Calculations on calcium cyanamide (R-3m) with DFT-PBEsol yield an electron effective mass of 0.60 electron masses.

With DFT-PBEsol, we obtain for ZrPdSi (F-43m) a formation energy of -0.82 eV per atom.

Calculations on ordered Zn0.25Cd0.75Se (P-43m) with DFT-PBEsol yield a density of 5.593 g/cm³, a mean distance to the nearest neighbour of 2.525 Å, a lattice constant a of 5.975 Å, a mean distance from Zn to its 4 nearest neighbours of 2.461 Å and a mean distance from Cd to its 4 nearest neighbours of 2.632 Å.

Calculations on hcp hafnium (P6_3/mmc) with DFT-PBEsol yield a volume of 21.6 Å³ per atom. When Hf (P63/mmc) is measured, the volume is 22.38 Å³/atom (diffraction).

Calculations on zinc blende gallium arsenide (+3% (111) biaxial strain) with GFN1-xTB (tight binding) yield an energy relative to the unstrained cell of 14.63 meV/atom and a mean in-plane stress, positive in tension of 3.119 GPa.

Calculations on CsCl-type CsBr (Pm-3m) (at 8 GPa) with DFT-PBEsol yield a lattice constant a of 3.899 Å, a density of 5.962 g/cm³, a mean distance to the nearest neighbour of 3.377 Å, a shortest distance from Br to its first shell of neighbours of 3.377 Å, a longest distance from Br to its first shell of neighbours of 3.377 Å and a change in volume of -22.61 %. In experiments on CsBr (CsCl type, Pm-3m) at ambient pressure, the density is 4.44 g/cm³ (293 K). In experiments on CsBr (Pm-3m) at ambient pressure, a = 4.3 Å (298 K).

With DFT-PBE, we obtain for ordered Li2Se0.25S0.75 (Pm-3m) a bulk modulus of 39 GPa.

Calculations on indium monotelluride (Fm-3m) with PBEsol+D3 yield a density of states within about 0.2 eV of the Fermi level of 0.432 states/eV per atom and a mean Fermi velocity of 10.69 10⁵ m/s.

With DFT (r2SCAN), we obtain for SbAuPdSn (P3m1) a volume of 21.8 Å³ per atom.

Calculations on hexagonal diamond Si (P63/mmc) (at 4 GPa) with DFT-PBEsol yield a lattice constant a of 3.773 Å, a lattice constant c of 6.244 Å, a density of 2.423 g/cm³, a mean distance to the nearest neighbour of 2.317 Å, a shortest distance from Si to its first shell of neighbours of 2.317 Å and a longest distance from Si to its first shell of neighbours of 2.333 Å. In experiments on Si (α) at ambient pressure, the density is 2.33 g/cm³ (298 K). In experiments on Si (δ-Si, α-La type, P63/mmc) at ambient pressure, a = 3.8, c = 6.28 Å (decompressed from β-Si).

With PET-OMAD-S (machine-learned potential), we obtain for α-cristobalite silica an elastic constant C44 of 67.73 GPa, a Poisson's ratio (Hill average) of -0.266, a longitudinal speed of sound in a polycrystal of 5.288 km/s, a transverse speed of sound in a polycrystal of 4.113 km/s and an elastic Debye temperature of 531.5 K. Experiment gives SiO2 (P41212) a C44 of 67.2 GPa (Brillouin scattering), a Poisson's ratio of -0.166 (α-cristobalite, 298 K, isotropic aggregate average from single-crystal elastic constants) and a Debye temperature of 475 K (cristobalite, low-temperature limit). Experiment gives SiO2 (amorphous) a transverse speed of sound of 3764 m/s, or 3.764 km/s (293 K). Experiment gives SiO2 (α-quartz, P3121) a longitudinal speed of sound of 6.05 km/s (298 K).

With DFT-PBEsol, we obtain for antifluorite Li2S (Fm-3m) a bulk modulus of 43 GPa. Measurements on it find a bulk modulus of 52 GPa.